{"formula": "rhombohedral Hf2CoNiSi2", "sg": "R3m", "xc": "PET-OMat-S (machine-learned potential)", "C44 [GPa]": 80.92, "ν (Hill average)": 0.290, "longitudinal acoustic velocity (polycrystalline average) [km s⁻¹]": 5.237, "speed of sound (shear waves, polycrystal) [km s⁻¹]": 2.846, "Debye temperature ΘD from the average sound velocity [K]": 374.7}
{"formula": "orthorhombic ordered InSb0.25As0.75", "sg": "Pmm2", "xc": "PET-MAD-S 1.6 (machine-learned potential)", "mean atomic volume [Å3/atom]": 29.9}
{"formula": "VSeTe", "case": "nanosheet, +0.5% equibiaxial in-plane strain", "xc": "DFT (PBEsol)", "magnetic moment [μ_B/atom]": 0.33}
{"formula": "trigonal Mg4As2O9", "sg": "P-3c1", "case": "under biaxial strain of -3.6% in the (0001) plane", "xc": "r2SCAN meta-GGA", "calculated band gap [eV]": 4.11}
{"formula": "ZrTiNbN3", "sg": "Imm2", "case": "-1.5% uniaxial strain along [100]", "xc": "DFT (PBE)", "mean atomic volume [Å3/atom]": 10.8}
{"formula": "orthorhombic Ca2Ni2ZnPb6", "sg": "Cmcm", "xc": "DFT (PBE)", "mean atomic volume [Å3/atom]": 26.5}
{"formula": "Au3Ge", "sg": "Fm-3m", "case": "at 5 GPa", "xc": "revTPSS", "N(E) within ~0.2 eV of EF [states/eV per atom]": 0.177, "⟨vF⟩ [10⁵ m/s]": 12.06}
{"formula": "hexagonal FeTaP2I2", "sg": "P-6m2", "xc": "PBE+D3(BJ)", "mean atomic volume [Å3/atom]": 20.7}
{"formula": "cubic ZnIn2S4 (ZIS)", "sg": "Fd-3m", "case": "uniaxial [111] strain of -1.6%", "xc": "PET-OMAD-S (machine-learned potential)", "E(ε) − E(0) [meV/atom]": 1.847, "uniaxial stress σ (positive in tension) [GPa]": -1.726}
{"formula": "rhombohedral ScB4N5", "sg": "R3m", "xc": "MACE-MPA-0 (machine-learned potential)", "remark": "without LO-TO splitting", "highest optical phonon frequency at Γ [cm-1]": 1150}
{"formula": "monoclinic Y2Sc3N5", "sg": "C2/m", "xc": "DFT (PBEsol)", "mean atomic volume [Å3/atom]": 12.5}
{"formula": "hexagonal AuCuV2S4", "sg": "P-6m2", "xc": "PET-OMat-S (machine-learned potential)", "polycrystalline shear modulus in the Voigt-Reuss-Hill approximation [GPa]": 40.57, "Young's modulus (Voigt–Reuss–Hill average) [GPa]": 105.7, "C11 [GPa]": 122.0, "C12 [GPa]": 23.27, "C13 [GPa]": 76.26, "C33 [GPa]": 357.0}
{"formula": "zinc-blende CdTe", "sg": "F-43m", "case": "+3.6% uniaxial strain along [001], other dimensions held", "xc": "DFT (PBEsol)", "remark": "without LO-TO splitting", "highest optical phonon frequency at Γ [cm-1]": 135, "experiment": "unstrained CdTe (F-43m): highest zone-centre phonon = 141 cm⁻¹ (Raman scattering)"}
{"formula": "CdCl2-type cobalt(II) chloride", "sg": "R-3m", "xc": "PBE+U", "maximum spin magnetic moment on a single atom [μ_B]": 2.733, "experiment": "ordered moment = 3 μB (for Co, neutron diffraction)"}
{"formula": "cubic WNiAl2", "sg": "Fm-3m", "xc": "DFT (PBE)", "lowest zone-center optical phonon frequency (negative if imaginary) [cm-1]": 154.8}
{"formula": "CdHgZnTe3", "sg": "P3m1", "xc": "DFT (PBE)", "polycrystalline shear modulus in the Voigt-Reuss-Hill approximation [GPa]": 14.75, "Young's modulus (Voigt–Reuss–Hill average) [GPa]": 39.01, "C11 [GPa]": 58.29, "C12 [GPa]": 26.20, "C13 [GPa]": 23.47, "C33 [GPa]": 67.08}